- Ti2Mo2CN3 (Imm2): OFR2 theoretical electronic band gap 0.0 eV
- Li2GeSSe2 (Cmc2_1): PET-OMAD-S (machine-learned potential) (remark: without LO-TO splitting) highest-frequency Γ mode without LO–TO splitting 351 cm^-1
- HgTl2PbCl4 (C2/m), -3% biaxial strain in the (100) plane: r2SCAN+SOC strain energy 4.454 meV/atom, average in-plane normal stress (+ tensile, − compressive) -0.777 GPa
- CdHgZn2S4 (Cm), +1.5% uniaxial strain along [010], other dimensions held: MACE-MPA-0+D3(BJ) (machine-learned potential) strain energy 1.456 meV/atom, uniaxial stress (tension positive) 1.370 GPa
- Ca2PdO4 (Cmmm): r²SCAN cell volume per atom 14 A^3/atom
- HgBe3S3Se (R3m), -1% uniaxial strain along [11-20]: AM05 theoretical electronic band gap 1.2 eV
- L12 ZrAl3 (Pm-3m): r²SCAN density of states within about 0.2 eV of the Fermi energy 0.436 states/eV per atom, average band velocity magnitude at EF 7.483 10⁵ m/s
- W, -0.5% uniaxial strain along [111]: GFN1-xTB (tight binding) cell volume per atom 17 A^3/atom [lab value: unstrained W (Im-3m): volume = 15.85 Å³/atom (diffraction)]
- AlB7P8 (P3m1): r²SCAN crystallographic density Dx 2.864 g/cm³, average nearest-neighbor distance ⟨dNN⟩ 1.994 Å, lattice constant a 6.565 Å, cell length c 5.444 Å, mean nearest-neighbour (NN) distance of boron for a coordination number of 4 1.996 Å, mean nearest-neighbour (NN) distance of aluminum for a coordination number of 4 2.215 Å
- zinc-blende AlP (F-43m), -3% biaxial strain in the (111) plane: r²SCAN lattice constant a 5.400 Å, crystallographic density Dx 2.448 g/cm³, average nearest-neighbor distance ⟨dNN⟩ 2.330 Å, minimum first-shell coordination distance d_min of Al 2.330 Å, maximum first-shell Al–neighbour separation r_max 2.365 Å, (111) out-of-plane strain 1.614 % [lab value: unstrained AlP (cubic, F-43m): density = 2.4 g/cm³ (300 K); unstrained AlP (zincblende, F-43m): a = 5.463 Å (300 K)]
- BiSbS3 (Pmn21): mTASK theoretical direct gap Eg,dir 2.190 eV
- ZrZnGa2 (P4/mmm), at 1.5 GPa: HSE06 theoretical electronic band gap 0.0 eV
- BaSb2Te4 (R-3m): LDA elastic stiffness coefficient c33 73.24 GPa, elastic stiffness coefficient c44 44.64 GPa, isotropic Poisson ratio (VRH) 0.275
- RuTaO4 (I4_1md): SevenNet-l3i5 (machine-learned potential) elastic stiffness coefficient c44 70.57 GPa, isotropic Poisson ratio (VRH) 0.363, polycrystalline P-wave velocity 6.367 km/s, polycrystalline transverse sound velocity 2.953 km/s, elastic Debye temperature θD 437.6 K
- TaW2B6 (R-3m): PET-OMAD-S (machine-learned potential) (remark: without LO-TO splitting) highest-frequency Γ mode without LO–TO splitting 883 cm^-1
- Sn5Ge2Si3 (Imm2), -1.6% biaxial strain in the (100) plane: MACE-MPA-0 (machine-learned potential) (remark: without LO-TO splitting) highest-frequency Γ mode without LO–TO splitting 371 cm^-1
- Li4CaN2 (I4_1/amd): vdW-DF2 conduction-band effective mass 0.33 m0
- ilmenite-type ZnSiO3, -0.75% uniaxial strain along [1-100]: r²SCAN lowest ω_opt(Γ) (< 0 if imaginary) 148.1 cm^-1
- HfZrPd2Cu2Al2 (P-4m2): PET-OMAD-S (machine-learned potential) lowest ω_opt(Γ) (< 0 if imaginary) 22.80 cm^-1
- CoNiSn4 (R-3m): HSE06 density of states within about 0.2 eV of the Fermi energy 0.256 states/eV per atom
- cubic antiperovskite Sr3SiO (Pm-3m): r²SCAN lattice constant a 5.043 Å, crystallographic density Dx 3.975 g/cm³, average nearest-neighbor distance ⟨dNN⟩ 2.730 Å, mean nearest-neighbour (NN) distance of silicon for a coordination number of 12 3.566 Å
- Ga5PAsSb3 (R3m), +0.8% biaxial strain in the (10-10) plane: PET-OMAD-S (machine-learned potential) cell volume per atom 26 A^3/atom
- CoNi3Pd2 (P3m1): r²SCAN net spin moment 0.8 Bohr magnetons per atom
- BaMg2H6 (P4/mmm): PBE0 theoretical direct gap Eg,dir 4.600 eV